DFT results

## ordered Sn0.25Ge0.25Si0.5P (#82)
RPBE results
density of electronic states g(E) within roughly 0.2 eV on either side of the Fermi level: 0.308 states/eV per atom

## Al2Se2Te (R3m)
PET-OMat-S (machine-learned potential) results
remark: doubtful: it includes the strain energy of another functional's geometry
E_form: -0.59 eV atom⁻¹

## Pb3Cd2Se5 (C2/m), -2% biaxial strain in the (001) plane
MACE-MPA-0 (machine-learned potential) results
mean atomic volume: 26.9 Å³ per atom

## W6Ta (#139), (001) in-plane biaxial strain of +0.75%
PBE results
out-of-plane strain ε⊥ for the (001) orientation: -0.564 %

## rock salt strontium oxide
PBE+D3 results
remark: doubtful
computed E_gap: 3.32 eV
experiment: band gap = 5.8 eV

## ordered Cd0.25Zn0.75S0.75Se0.25 (#160)
GW (G0W0@PBE) results
computed E_gap: 2.42 eV

## YSbTeSe (#160)
WC results
density of electronic states g(E) within roughly 0.2 eV on either side of the Fermi level: 0.486 states/eV per atom
mean magnitude of the group velocity on the Fermi surface: 4.409 10⁵ m/s

## ordered In0.625Ga0.375Te (#156)
MACE-MPA-0+D3(BJ) (machine-learned potential) results
softest optical mode frequency at q = 0 (negative if unstable): 11.54 1/cm

## cubic lanthanum ferrite (#221)
PBE+U results
computed E_gap: 0.53 eV

## α-Sr3P2O8 (#166)
r2SCAN results
mean atomic volume: 12.8 Å³ per atom
experiment: volume = 12.76 Å³/atom (diffraction)

## TaSi5Ge6 (#115)
PET-OMAD-S (machine-learned potential) results
remark: without LO-TO splitting
highest phonon wavenumber at q = 0 (without LO–TO splitting): 399 1/cm

## Al3PAsSb (#156)
PET-OMat-S (machine-learned potential) results
bulk modulus B: 62 GPa

## AuMnSb (#216)
PBEsol results
remark: not the ground state; without LO-TO splitting
highest phonon wavenumber at q = 0 (without LO–TO splitting): 148 1/cm

## Fe4Mn (#166)
PBE results
remark: doubtful
E_form: 0.26 eV atom⁻¹

## beta-Li3PO4 (Pmn21)
PBEsol results
harmonic average of the effective mass of holes over crystal directions: 3.196 m_e

## In4B2NSb5 (P3m1)
MACE-MPA-0 (machine-learned potential) results
E_form: 0.21 eV atom⁻¹